formula  space group  case  functional  remark  result  measured
CsNbCl6  R-3  at 2 GPa  HSE06  without LO-TO splitting  highest Γ-point phonon frequency 379 cm⁻¹  -
Ta₂Nb₂NiPd  P4mm, #99  -  optB88-vdW  -  DOS near E_F (about ±0.4 eV) 0.811 states/eV per atom  -
Sc2Pd2HgAu  Amm2  -  PBEsol  -  formation enthalpy -0.81 eV atom⁻¹  -
YMn₂SiP  I4mm, #107  -  PBEsol  -  formation enthalpy -0.88 eV atom⁻¹  -
NaInSe2  P-3m1  -1% biaxial strain in the (0001) plane  r2SCAN  without LO-TO splitting  highest Γ-point phonon frequency 218 cm⁻¹  -
MgGa2HfO6  R3  +2.4% uniaxial strain along [11-20], other dimensions held  PBEsol  without LO-TO splitting  highest Γ-point phonon frequency 652 cm⁻¹  -
CdSnZn2Te4  I-4  +0.75% uniaxial strain along [001]  vdW-DF2  -  energy difference ΔE with respect to the unstrained lattice 0.225 meV per atom; uniaxial stress (tension positive) 0.114 GPa  -
SrCaZnGa  F-43m  -  AM05  doubtful  average v_F 5.708 10⁵ m/s  -
Ag6CuNiIn4  Cm  -  LDA  -  mixing enthalpy with respect to Amm2 Ag₃CuIn₂ and Amm2 Ag₃NiIn₂ 1.752 meV per atom  -
InGa3Sb3As  P3m1  -  r2SCAN  -  DOS near E_F (about ±0.2 eV) 0.042 states/eV per atom  -
Sr2Hf3S8  C2/m  at 6 GPa  r2SCAN  without LO-TO splitting  highest Γ-point phonon frequency 388 cm⁻¹  -
rutile titanium(IV) oxide  P4₂/mnm, #136  -  r2SCAN  -  average volume per atom 10.4 A^3/atom  volume 10.38 Å³/atom (diffraction)
CaMg₇O₈  P3m1, #156  -  r2SCAN  -  unit cell dimension a 6.728 Å; lattice parameter c 5.063 Å; mass density 2.829 g cm⁻³; mean nearest-neighbour distance 1.984 Å  -
Cd₂PbS₂Te  P3m1, #156  -  TPSSh  -  theoretical band-gap energy 1.19 eV  -
TiTaW₂  F-43m, #216  -  HSE06  -  lowest ω_opt(Γ) (< 0 if imaginary) 144.6 cm⁻¹  -
WAl₅  R32, #155  +2.4% uniaxial strain along [1-100]  HISS  -  DOS near E_F (about ±0.2 eV) 0.224 states/eV per atom; energy difference ΔE with respect to the unstrained lattice 4.696 meV per atom; uniaxial stress (tension positive) 3.742 GPa  -
Y3AlN  Pm-3m  -  vdW-DF-cx  -  formation enthalpy -1.14 eV atom⁻¹  -
AgMgSbO4  I-4  -  HISS  doubtful  hole effective mass (harmonic mean over directions) 4.907 m0  -
TaMoSi₃C₅  R3m, #160  -  PET-OMat-S (machine-learned potential)  -  lowest ω_opt(Γ) (< 0 if imaginary) 56.81 cm⁻¹  -
B35 iron monogermanide  -  -  PBEsol  -  lowest ω_opt(Γ) (< 0 if imaginary) 126.9 cm⁻¹  -
CaIrGa₃  I4mm, #107  -  HSE06  -  theoretical band-gap energy 0.00 eV  -
PbHg₂ZnSe₄  Pm, #6  -  HSE06  -  lowest ω_opt(Γ) (< 0 if imaginary) 16.65 cm⁻¹  -
NaI₂  C2/m, #12  -  PBEsol  -  lowest ω_opt(Γ) (< 0 if imaginary) 24.22 cm⁻¹; average electronic part of the relative permittivity 5.161; long-wavelength refractive index n_∞ averaged over polarisation directions 2.272  -
Nb5Fe  P4/mmm  -0.8% biaxial strain in the (001) plane  PBEsol  -  theoretical band-gap energy 0.00 eV  -
YIrCoSi₂  I-4m2, #119  -  HSE06  without LO-TO splitting  highest Γ-point phonon frequency 464 cm⁻¹  -
MgScIrSn  F-43m, #216  -  LDA  -  average volume per atom 16.9 A^3/atom  -
MgLa2GeO6  R-3  +2% uniaxial strain along [11-20]  PBEsol+D3(BJ)  -  energy difference ΔE with respect to the unstrained lattice 2.388 meV per atom; uniaxial stress (tension positive) 4.744 GPa  -
Sc₃VP₄  P3m1, #156  -  PBEsol  -  lowest ω_opt(Γ) (< 0 if imaginary) 124.4 cm⁻¹  -
AgCr4NiSe8  F-43m  -  LDA  doubtful: it includes the strain energy of another functional's geometry  formation enthalpy -0.32 eV atom⁻¹  -
K2S  Fm-3m  +3% uniaxial strain along [111]  HSE06@PBE  -  theoretical band-gap energy 3.30 eV  -
Ag4Zn2Ge  Cmmm  -  PBEsol  -  Debye temperature from elastic constants 246.3 K  -
CaAuInGa  C2/m, #12  -  HSE12  -  DOS near E_F (about ±0.2 eV) 0.228 states/eV per atom  -